DFT results

- Ca2IrSi3 [P6/mmm]: DFT-r2SCAN modulus of elasticity in shear 49 GPa, Young's modulus 121 GPa
- Ni₆Cu₃Ga₂Si [No. 164]: DFT-r2SCAN modulus of elasticity in shear 86 GPa, Young's modulus 224 GPa
- Mg2Ni3Pt [P63/mmc]: DFT-r2SCAN modulus of elasticity in shear 62 GPa, Young's modulus 164 GPa
- Sr₃RhSn₃ [No. 12]: DFT-r2SCAN modulus of elasticity in shear 22 GPa, Young's modulus 57 GPa
- Sc4As3Se [P-6m2]: DFT-r2SCAN modulus of elasticity in shear 60 GPa, Young's modulus 148 GPa
- Ba₂RhPd [No. 166]: DFT-r2SCAN modulus of elasticity in shear 7 GPa, Young's modulus 18 GPa
- GaAs (gallium arsenide): r2SCAN+rVV10 modulus of elasticity in shear 48 GPa, Young's modulus 118 GPa; vs lab value: shear modulus = 46.6 GPa, Young's modulus = 117 GPa
- LaInAs₂ [No. 156]: r2SCAN+rVV10 modulus of elasticity in shear 18 GPa, Young's modulus 50 GPa
- NaLi₁₀Ca₄NbSi₄S₂₀ [No. 23]: r2SCAN+rVV10 modulus of elasticity in shear 21 GPa, Young's modulus 55 GPa
- Ba2VSe4 [P21/m]: r2SCAN+rVV10 modulus of elasticity in shear 15 GPa, Young's modulus 39 GPa
- K₂InCr₂HfSe₈ [No. 12]: DFT-r2SCAN modulus of elasticity in shear 18 GPa, Young's modulus 47 GPa
- Sc₇InGa₂S₁₂ [No. 2]: r2SCAN+rVV10 modulus of elasticity in shear 30 GPa, Young's modulus 74 GPa